{"compound": "hexagonal AuYO2", "space_group": "No. 194", "system": "-1.5% uniaxial strain along [11-20]", "method": "PET-OMAD-S+D3(BJ) (machine-learned potential)", "mean atomic volume [Å³/atom]": 16}
{"compound": "C7H5NO5", "space_group": "P-1", "system": "+1.5% biaxial strain in the (001) plane, other dimensions held", "method": "HSE06+D3", "average nearest-neighbor distance ⟨dNN⟩ [angstrom]": 1.151, "shortest center-to-vertex distance in the H coordination polyhedron [angstrom]": 0.985, "distance from H to its farthest first-shell neighbor [angstrom]": 1.082}
{"compound": "orthorhombic La3MgS", "space_group": "No. 47", "method": "GGA-PBEsol", "Debye temperature derived from elastic moduli [K]": 189.3}
{"compound": "tetragonal Fe5Si7", "space_group": "No. 107", "system": "-3% biaxial strain in the (001) plane", "method": "PBEsol+DMFT", "largest long-lived d-shell local moment in the paramagnetic state [Bohr magnetons]": 0.391, "largest unscreened (instantaneous) d-shell local moment [Bohr magnetons]": 1.665, "QP mass enhancement": 1.463}
{"compound": "tetragonal Ni3Pt4Cr", "space_group": "No. 139", "system": "-1.2% uniaxial strain along [001]", "method": "HSE", "mean density of states in a window of roughly ±0.2 eV centred on EF [states/eV per atom]": 0.384, "spin polarization P close to the Fermi level [%]": -44.49, "highest spin moment of any atom [Bohr magnetons]": 3.010}
{"compound": "tetragonal ordered CdS0.25Se0.25Te0.5", "space_group": "No. 121", "method": "PET-MAD-S 1.6 (machine-learned potential)", "remark": "without LO-TO splitting", "highest-frequency Γ mode without LO–TO splitting [cm⁻¹]": 240}
{"compound": "rhombohedral InAs4Al2N7", "space_group": "No. 160", "method": "PET-OMAD-S (machine-learned potential)", "formation enthalpy [eV atom⁻¹]": 0.1}
{"compound": "fluorite-type silicon(IV) oxide", "method": "ωB97X", "computed Eg^dir [eV]": 8.992, "experiment": "SiO2 (P42/mnm): optical gap 8.75 eV (single crystal, 290 K, optical absorption threshold)"}